We ran MACE-MPA-0 (machine-learned potential) on Zn2HfSiO6 (space group R3, #146) (remark: without LO-TO splitting) and found that its top zone-centre optical mode is 672 1/cm.

We ran SevenNet-l3i5 (machine-learned potential) on HfWTi2O8 (space group Imm2, #44) (remark: without LO-TO splitting) and found that its top zone-centre optical mode is 721 1/cm.

When ZrTaC2 (space group R-3m) is calculated with PET-OMAD-S (machine-learned potential) (remark: without LO-TO splitting), the top zone-centre optical mode is 685 1/cm.

We ran EAM (force field) on Fe4Co3Ni (space group P4/mmm) (remark: without LO-TO splitting) and found that its top zone-centre optical mode is 318 1/cm.

We ran DFT (PBEsol) on SrC2-I (-1.5% uniaxial strain along [110]) (remark: without LO-TO splitting) and found that its top zone-centre optical mode is 1839 1/cm. Experiment gives unstrained SrC2 (I4/mmm) a highest zone-centre phonon of 1850 cm⁻¹ (powder).

When In3ScO6 (space group R3, #146) is calculated with SevenNet-l3i5 (machine-learned potential) (remark: without LO-TO splitting), the top zone-centre optical mode is 583 1/cm.

When LaRuFe2O6 (space group R3, #146) is calculated with SevenNet-l3i5 (machine-learned potential) (remark: without LO-TO splitting), the top zone-centre optical mode is 514 1/cm.

We ran PET-MAD-S 1.6 (machine-learned potential) on Ti3MoSi3Ge (space group Pm, #6) (remark: without LO-TO splitting) and found that its top zone-centre optical mode is 442 1/cm.

When SiGe7 (space group P-43m, #215) (+2% biaxial strain in the (110) plane) is calculated with DFT (PBEsol) (remark: without LO-TO splitting), the top zone-centre optical mode is 366 1/cm.

We ran SevenNet-l3i5 (machine-learned potential) on AgPd2Sn (space group R3m, #160) (remark: without LO-TO splitting) and found that its top zone-centre optical mode is 165 1/cm.

We ran EAM (force field) on FeCo2Ni (space group P4/mmm, #123) (remark: without LO-TO splitting) and found that its top zone-centre optical mode is 310 1/cm.

We ran r2SCAN meta-GGA on NbSiBi (space group P4/nmm, #129) (remark: without LO-TO splitting) and found that its top zone-centre optical mode is 366 1/cm.

We ran DFT (PBE) on SnTiSi2O8 (space group Pmmm, #47) (remark: without LO-TO splitting) and found that its top zone-centre optical mode is 868 1/cm.

When ceria (CeO2) (space group Fm-3m, #225) is calculated with DFT (PBE) (remark: without LO-TO splitting), the top zone-centre optical mode is 417 1/cm. In experiments on CeO2 (Fm-3m), the highest zone-centre phonon is 465 cm⁻¹ (fluorite).

We ran DFT (PBE) on Ge5C3 (space group P-43m, #215) (on the lattice of Si5C3) (remark: doubtful; without LO-TO splitting) and found that its top zone-centre optical mode is 700 1/cm.

When Ga6P2AsSb3 (space group Pmm2) is calculated with DFT (PBEsol) (remark: without LO-TO splitting), the top zone-centre optical mode is 332 1/cm.

When Mg3Al4 (space group C2/m) is calculated with DFT-LDA (remark: without LO-TO splitting), the top zone-centre optical mode is 295 1/cm.

When YBiSbO4Br (space group I4/mmm, #139) (+1.5% biaxial strain in the (001) plane) is calculated with DFT (PBEsol) (remark: without LO-TO splitting), the top zone-centre optical mode is 541 1/cm.

We ran PBEsol+D3(BJ) on InGaAs2 (space group P3m1, #156) (on the lattice of InGaSb2) (remark: without LO-TO splitting) and found that its top zone-centre optical mode is 194 1/cm.

When SrAuBi (space group P63/mmc) (-0.5% biaxial strain in the (10-10) plane) is calculated with DFT (PBE) (remark: without LO-TO splitting), the top zone-centre optical mode is 120 1/cm.

When ScIn2Al3N6 (space group P3m1, #156) is calculated with MACE-MPA-0 (machine-learned potential) (remark: without LO-TO splitting), the top zone-centre optical mode is 782 1/cm.

When RhPtTi2 (space group P4/mmm, #123) is calculated with SevenNet-l3i5 (machine-learned potential) (remark: without LO-TO splitting), the top zone-centre optical mode is 254 1/cm.

We ran MACE-MPA-0 (machine-learned potential) on K4BiAsCl12 (space group R-3m) (remark: without LO-TO splitting) and found that its top zone-centre optical mode is 329 1/cm.

When GaBP2 (space group P-4m2, #115) is calculated with r²SCAN+D3(BJ) (remark: without LO-TO splitting), the top zone-centre optical mode is 687 1/cm.